Li3SbO4 in I-43m was studied in DD-RSH-CAM with spin-orbit coupling, where its calculated DD-RSH-CAM direct–fundamental gap difference E_g,dir − E_g equals 0.04 eV.
O1-NiO2 in P-3m1 was studied in r2SCAN+U+rVV10, where its ρ equals 5.21 g/cm³ and its ΔE vs. competing phases equals 156 meV per atom.
Within r2SCAN+DMFT at 600 K with a fixed double counting, paramagnetic, with an assumed rate for phonons, orthorhombic MnCoGe is found to have a DMFT resistivity at 600 K of 214 μΩ-cm and a paramagnetic DMFT Seebeck coefficient at 600 K of -21 uV/K.
Within DFT-PBEsol, Hf4SiN3 in P63/mmc, No. 194 is found to have a B_0 of 227 GPa.
Within DFT-HSE06, FeIn2S4 in P-3m1, No. 164 is found to have a calculated energy band gap of 1.60 eV. Experimentally, FeIn2S4 (alloy, Fd-3m) has a band gap of 1.46 eV (20 K, optical transmission).
The (150) surface plane of MoBe in Cmcm, No. 63 was studied in DFT-r2SCAN, where its E_vac − E_F equals 4.64 eV.
Within DFT-r2SCAN, BaZnOTe in R3m (temperature: 300) is found to have a lattice thermal conductivity along [001] at 300 K obtained by solving the BTE with r2SCAN force constants of 2.82 W m⁻¹ K⁻¹.
Within DFT-r2SCAN, E-type Gd2Si2O7 in Pnma, No. 62 is found to have a minimum optical vibrational frequency of 65 cm⁻¹.